Simulation summary

Cu2ZnSnSe4 in I-42m / PBE / lattice constant a 5.768 Å / lattice constant c 11.53 Å; vs measured: a = 5.681, c = 11.34 Å (stannite, 300 K)
Li3LaBi2 in P-3m1, trigonal / PBEsol / lattice constant a 4.698 Å / lattice constant c 7.469 Å / density 6.718 g/cm³ / mean distance to the nearest neighbour 2.915 Å / shortest distance between two atoms 2.815 Å; vs measured: a = 4.701, c = 7.543 Å (200 K, diffraction)
1T-SnSe2 in P-3m1, Sb substituting for Sn, 1 in 9 / PBE+D3(BJ) / lattice constant a 3.838 Å / lattice constant c 6.026 Å / mean distance from the doped site to its 6 nearest neighbours 2.769 Å / change in volume per atom 0.349 %
Ta2NbCN2 in Amm2, orthorhombic / PBE / lattice constant a 2.926 Å / lattice constant b 9.225 Å / lattice constant c 5.224 Å / density 11.65 g/cm³ / mean distance to the nearest neighbour 2.108 Å / shortest distance between two atoms 2.063 Å
In2GaAlO6 in P1, triclinic / PBEsol / lattice constant a 3.127 Å / lattice constant b 6.266 Å / lattice constant c 6.399 Å
zincblende AlN / PBEsol / lattice constant a 4.378 Å / density 3.245 g/cm³ / mean distance to the nearest neighbour 1.896 Å / shortest distance between two atoms 1.896 Å; vs measured: a = 4.38 Å (zincblende); AlN (point group 6mm, P63mc): density = 3.26 g/cm³
WMoSSe3 in P3m1 / rVV10 / lattice constant a 3.318 Å / lattice constant c 12.97 Å
PtCu5 in P-3m1, Fe substituting for Cu (site 3 of 3), 5% Fe / PBEsol / lattice constant a 2.616 Å / lattice constant c 12.32 Å / mean distance from the doped site to its 12 nearest neighbours 2.560 Å / change in volume per atom 0.278 %